Calculated properties

According to PET-OMAD-S (machine-learned potential), zinc-blende GaN [F-43m] has a volume of 11 Å³/atom. Experiment gives GaN (P63mc) a volume of 11.52 Å³/atom (diffraction).
At the AM05 level, VGeSn [Fdd2] shows a volume of 17 Å³/atom.
At the GGA-PBEsol level, altaite (lead monotelluride) shows a volume of 33 Å³/atom. Experiment gives it a volume of 33.60 Å³/atom (diffraction).
At the r²SCAN level, Ga6O [R-3m] shows a volume of 20 Å³/atom.